Calculated properties

Crystal	Symmetry	Theory	Mean atomic volume [Å³ per atom]	lab value
Sm2SbN	P4/nmm, no. 129	DFT-r2SCAN	24	-
CaMn2F6	C2/c, no. 15	DFT-r2SCAN	12	-
Ba2CuO2Cl	R-3m, no. 166	r²SCAN+rVV10	25	volume = 24.99 Å³/atom (diffraction)
BeCl2	Pn-3m, no. 224	r²SCAN0	43	BeCl2 (Ibam): volume = 22.58 Å³/atom (diffraction)
BaAu2	Pnma	DFT-PBE	32	BaAu2 (P6/mmm): volume = 27.44 Å³/atom (diffraction)
FeCo7H	F-43m, no. 216	DFT-r2SCAN	10	-
Mn4TaS8	Cm, no. 8	DFT-r2SCAN	21	-
B2 NiGa	Pm-3m	DFT-r2SCAN	12	volume = 12.02 Å³/atom (diffraction)
CsSc(SeO4)2	P-3m1, no. 164	DFT-HSE06	19	-
TlCoTi2O6	P-31m, no. 162	DFT-r2SCAN	15	-
BaCl2·2H2O	C2/c	DFT-r2SCAN	14	BaH4Cl2O2 (P21/c): volume = 14.52 Å³/atom (diffraction)
RbNaMg2H6	P4/mmm, no. 123	r²SCANh	12	-
NaAgP2S6	C2, no. 5	DFT-HSE06	26	-
Ca2MgSi6	P-3m1, no. 164	DFT-r2SCAN	21	-
Fe7TiO12	R-3m	r²SCAN+U	11	-
K2Fe2O3Se	C2, no. 5	DFT-r2SCAN	20	-
NaGd2BS5	I4/mcm	DFT-PBE	20	-
NaMgAlF6	Pc, no. 7	DFT-r2SCAN	11	-
1T-Ta2CS2	P-3m1, no. 164	r²SCAN+rVV10	16	-
LuAgS2	R-3m, no. 166	HSEsol	20	-
NiHfTa2O8	Cm, no. 8	DFT-PBE	14	-
HfRuSi	Ima2, no. 46	DFT-PBE	16	-
Na2Co(CO3)2	R-3, no. 148	r²SCAN+U	10	-
Li2BeCl4	I-42m, no. 121	DFT-PBE	22	-